InAlBN<sub>3</sub> (Cm, monoclinic), point defect In<sub>Al</sub><sup>×</sup> (site 1 of 2), 36-atom simulation cell
functional: BLYP+D3(BJ)
calculated largest eigenvalue gap in the neighborhood of the Fermi level: 1.023 eV
calculated highest occupied to lowest unoccupied eigenvalue gap: 1.023 eV

RuAl (R-3m, rhombohedral), point defect V<sub>Al</sub><sup>×</sup>, 32-atom simulation cell, +1% equibiaxial strain parallel to (111)
functional: DFT-PBEsol
mean outward displacement of first-shell atoms from the defect site: -0.071 Å
maximum change in position of a host atom: 0.137 Å

YGaAlN<sub>3</sub> (Cc, monoclinic), point defect Sn<sub>Ga</sub>, 16.7% Sn-doped
functional: DFT-r2SCAN
calculated largest eigenvalue gap in the neighborhood of the Fermi level: 2.682 eV
calculated highest occupied to lowest unoccupied eigenvalue gap: 0.000 eV

Zn<sub>5</sub>S<sub>2</sub>Se<sub>2</sub>Te (I-4m2, tetragonal)
functional: PET-OMat-S (machine-learned potential)
enthalpy of formation: -0.68 eV per atom

Ag<sub>2</sub>GeS<sub>3</sub> (Cmc2<sub>1</sub>, orthorhombic)
functional: DFT-r2SCAN
calculated energy band gap: 0.84 eV
observed: band gap = 1.98 eV (optical absorption edge)

AgPt<sub>3</sub>Au<sub>2</sub> (C2, monoclinic)
functional: DFT-PBEsol
D(E) averaged from about 0.4 eV below to about 0.4 eV above E<sub>F</sub>: 0.805 states/eV per atom

BiSbTe3 (R3m), sheet, 3 layers
functional: PBEsol+D3(BJ)
calculated minimum vertical band gap: 0.317 eV

InGa<sub>4</sub>AlN<sub>6</sub> (Cm, monoclinic), (010) surface, 14.7 Å thin film
functional: PBE0@PBE
ionization potential (IP): 7.18 eV